TiRhCoTl (space group I-4m2), on the lattice of TiRhCoCd; WC; net magnetic moment μ 0.23 μB per atom
ScSiSe3 (space group R-3); rev-vdW-DF2; conduction-band effective mass 0.95 m0
CdGe3Zn2O6 (space group Cmm2, No. 35); r²SCAN+rVV10; formation energy from the elements -1.11 eV/atom
C7H5P (space group Pc); rVV10; theoretical smallest valence-to-conduction band gap at the same k-point 3.019 eV
Ag4AlSnSb2 (space group P-4m2); r2SCAN meta-GGA; formation energy from the elements 0.15 eV/atom
BaSrCr4O8 (space group P-31m, No. 162); PET-OMat-S (machine-learned potential); lowest optical-branch frequency at the BZ center (negative for an imaginary mode) -133.6 cm^-1
Pu2Pt2In (space group P4/mbm, No. 127); DFT (PBEsol) (remark: not the ground state); formation energy from the elements -0.81 eV/atom
ordered MnSi0.5Ge0.5 (space group P2_1, No. 4); PET-OMat-S (machine-learned potential) (remark: without LO-TO splitting); highest-frequency Γ mode without LO–TO splitting 403 cm^-1
cubic inverse perovskite Ca3GeO; PET-OMAD-S (machine-learned potential); average volume per atom 20.4 Å³ per atom; vs experimental value: volume 21.14 Å³/atom (diffraction)
Zr2Pt2Te3Se5 (space group Pm), +0.8% uniaxial strain along [010]; r²SCAN+rVV10; electronic density of states near the Fermi level (within about 0.4 eV) 0.186 states/eV per atom; ΔE vs. the undeformed cell 0.534 meV/atom; longitudinal stress in uniaxial tension (+) or compression (−) 0.828 GPa
CaCuOSe (space group P4/nmm, No. 129); PBEsol+D3(BJ); average volume per atom 18.3 Å³ per atom
MnPd5Ni6 (space group Pmm2, No. 25); r2SCAN meta-GGA; electronic density of states near the Fermi level (within about 0.4 eV) 1.050 states/eV per atom; spin polarization near E_F -63.69 %; highest spin moment of any atom 3.688 Bohr magnetons